crystal & symmetry & case & lab value & functional & volume per atom [Å³/atom] \\
\hline
C22H8NiO6S12 & P21/c, no. 14 & at 1.5 GPa & C22H8NiO6S12 (P21/c) at ambient pressure: volume 14.38 Å³/atom (290 K, diffraction) & rVV10 & 13 \\
ZrTi2N3 & I4/mmm & -1.5% uniaxial strain along [110] & - & BLYP & 11 \\